DFT results

- Hf5Se4 (I4/m): DFT-PBEsol calculated bandgap energy 0.0 eV
- InAl2P2Bi (Imm2): PET-OMAD-S (machine-learned potential) (remark: without LO-TO splitting) highest-frequency Γ mode without LO–TO splitting 409 cm⁻¹
- Ruddlesden-Popper strontium orthostannate (I4/mmm, tetragonal), -3% uniaxial deformation along [110]: DFT (LDA) calculated bandgap energy 2.7 eV; vs experiment: unstrained Sr2SnO4 (Cmce): optical gap 4.6 eV (roughly, at an unstated temperature, by optical absorption)
- Mo3Ru (P21/m, monoclinic): PET-OMat-S (machine-learned potential) formation energy from the elements 0.2 eV/atom
- NbCuAl (Imma), on the lattice of ZrCuAl: DFT-HSE06 bulk modulus B 92 GPa
- SnMnS4 (P2/m, monoclinic), FM: DFT (LDA) magnetic moment 0.5 μB per atom
- Ti2Bi (I4/mmm), at 2 GPa: DFT-PBEsol V/N 19 Å3/atom
- Bi2SnGa (Fm-3m, cubic): DFT-HSE06 (remark: doubtful) average electron speed at the Fermi level 10.99 10⁵ m/s
- GeP2O6F2 (P-3, trigonal): DFT (LDA) me* 1.16 m_e
- Pd5Co (P-6m2, hexagonal), biaxial ε∥ = +1.6%, (0001) plane: MVS magnetic moment 0.6 μB per atom
- PtCoCaSi2 (I-4m2, tetragonal): DFT-r2SCAN electronic density of states near the Fermi level (within about 0.2 eV) 0.403 states/eV per atom, spin polarization around the Fermi energy 18.67 %, shear modulus (VRH average) 69.00 GPa, Hill-averaged Young's modulus 173.1 GPa, elastic stiffness constant C11 209.3 GPa, elastic stiffness constant C12 47.76 GPa
- In2Y6O (Fm-3m, cubic): AM05 V/N 24 Å3/atom
- Cu3Cd5 (I4mm, tetragonal): PET-MAD-S 1.6 (machine-learned potential) elastic stiffness constant C44 15.46 GPa, Hill-averaged Poisson ratio 0.429, polycrystalline longitudinal sound velocity 3.221 km/s, transverse acoustic velocity vT in polycrystalline form 1.136 km/s, Debye temperature ΘD from the average sound velocity 149.3 K
- Cu3Ni2 (Immm, orthorhombic), biaxial ε∥ = -1%, (100) plane: DFT-PBEsol magnetic moment 0.0 μB per atom
- Ga2SeS (R3m), -1% biaxial strain in the (0001) plane: HSE06@PBE calculated bandgap energy 2.2 eV
- SnPbGe4Si10 (Amm2): evGW@r2SCAN calculated smallest direct gap 0.925 eV
- copper(II) bromide (C2/m, monoclinic): rev-vdW-DF2 electronic density of states near the Fermi level (within about 0.2 eV) 0.664 states/eV per atom, average electron speed at the Fermi level 3.546 10⁵ m/s
- TiWS2Se2 (P-3m1), on the lattice of NbWS2Se2: r2SCAN+D3(BJ) bulk modulus B 50 GPa
- ordered AlP0.2Sb0.8 (I-4, tetragonal): PET-MAD-S 1.6 (machine-learned potential) wavenumber of the lowest-lying optical phonon at the Brillouin zone centre (negative if imaginary) 82.61 cm⁻¹
- orthorhombic cadmium titanate (Pnma, orthorhombic): B3PW91 calculated bandgap energy 4.0 eV; vs experiment: band gap 2.8 eV (powder, diffuse reflectance)
- InLa2O2 (I4/mmm, tetragonal): HSEsol+SOC V/N 24 Å3/atom
- SrMoS4 (I41/amd): DFT-r2SCAN V/N 29 Å3/atom
- ordered Mg0.4Zn0.6Te (Imm2, orthorhombic): DFT-r2SCAN V/N 31 Å3/atom
- C4H6N2Se3 (P21/c, monoclinic), at the lattice parameters of C4H6N2S3: r2SCAN+D3(BJ) (remark: doubtful) harmonic mean of the directional hole effective masses 2.536 m_e
- Ga3La (I4/mmm, tetragonal): DFT-PBEsol V/N 21 Å3/atom
- BiAuCa (P63mc, hexagonal), biaxial ε∥ = -1.5%, (0001) plane: DFT-r2SCAN reflectance at 589 nm 50.55 %, refractive index at 589 nm 4.296, absorption index k at 589 nm 2.590, refractive index at 193 nm 1.383, absorption index k at 193 nm 1.950
- Co10RhRu5 (C222, orthorhombic): DFT-r2SCAN (remark: doubtful) magnetic moment 1.4 μB per atom
- Ga2B3N5 (Cm, monoclinic), biaxial ε∥ = +0.75%, (010) plane: DFT-PBEsol me* 0.44 m_e
- Al3Mg4AgBa2 (P-4m2, tetragonal): DFT (LDA) electronic density of states near the Fermi level (within about 0.2 eV) 0.617 states/eV per atom
- ordered Hf1.5Ti0.5N (Amm2, orthorhombic), biaxial ε∥ = -1%, (001) plane: DFT-HSE06 electronic density of states near the Fermi level (within about 0.2 eV) 0.299 states/eV per atom
- ordered Sn1.25Si0.75Pb (P3m1, trigonal), biaxial ε∥ = +3%, (11-20) plane: PET-OMat-S (machine-learned potential) V/N 36 Å3/atom
- Ni2Ba3O5 (Cmmm, orthorhombic): DFT-PBEsol magnetic moment 0.1 μB per atom